Computed values

In experiments on unstrained SiC (4H, P63mc), the band gap is 3.2 eV (indirect). We ran LDA on 4H-SiC (biaxially strained by -4.5% in the (0001) plane, cell otherwise fixed) and found that its calculated band gap Eg is 1.80 eV.

When In2GaAlO6 (indium gallium aluminum oxide) (space group Cm) is calculated with LDA, the calculated band gap Eg is 1.80 eV.

When GaAlN2 (space group P3m1) (-1% biaxial strain in the (0001) plane) is calculated with HSE06@PBE, the calculated band gap Eg is 4.14 eV.

In the lab, BaTiO3 (perovskite) shows a band gap of 3.4 eV (thermal gap (electron-hole ionisation enthalpy), extrapolated to 0 K). When rhombohedral BaTiO3 is calculated with PBE, the calculated band gap Eg is 2.22 eV.

When ZrWSe4 (space group Pc) is calculated with PW91, the calculated band gap Eg is 0.00 eV.

When ScV2N2Br (space group P-6m2) (+4.5% uniaxial strain along [1-100]) is calculated with WC, the calculated band gap Eg is 0.00 eV.

We ran HSE06@PBE on Sn3Ge2SiN8 (space group Pm) (uniaxially strained by +1.5% along [100]) and found that its calculated band gap Eg is 1.97 eV.

Experimentally, Ga2AlN3 (alloy, P63mc) has a band gap of 4.09 eV (film, photoluminescence peak). We ran HSE06@PBE on Ga2AlN3 (gallium aluminum nitride) (space group P3m1) and found that its calculated band gap Eg is 3.44 eV.